Simulation summary

DFT (PBEsol) predicts that Ba<sub>2</sub>AlTaO<sub>6</sub> (Fm-3m, #225) has a VRH shear modulus G of 104.9 GPa, a Young's modulus (Voigt–Reuss–Hill average) of 262.6 GPa, an elastic modulus C<sub>11</sub> of 276.8 GPa, an elastic modulus C<sub>12</sub> of 126.0 GPa and an elastic modulus C<sub>44</sub> of 130.8 GPa. SOGGA11-X gives Co2SbAsS2 (P21) a calculated min. direct gap of 3.525 eV. DFT (LDA) predicts that CdPb2As2 (R-3m) has an electronic density of states near the Fermi level (within about 0.2 eV) of 0.268 states/eV per atom. SevenNet-l3i5 (machine-learned potential) gives NaO (P63/mmc) a volume of 13 Å^3/atom. In the lab, NaO (P-62m) shows a volume of 12.48 Å³/atom (diffraction). DFT (r2SCAN) gives RbPtO<sub>6</sub>I (P312, #149) (-0.8% equibiaxial strain in (11-20)) a calculated bandgap of 2.6 eV. PBEsol+D3(BJ)-ATM gives Sr<sub>3</sub>PBr<sub>3</sub> (Pm-3m, #221) (remark: without LO-TO splitting) a top zone-centre optical mode of 204 1/cm. DFT (r2SCAN) gives CuAuO<sub>2</sub> (R-3m, #166) a volume of 14 Å^3/atom. hybrid DFT (HSE06) predicts that Ca2PdNiZn (Imm2) has an enthalpy of formation of -0.5 eV per atom.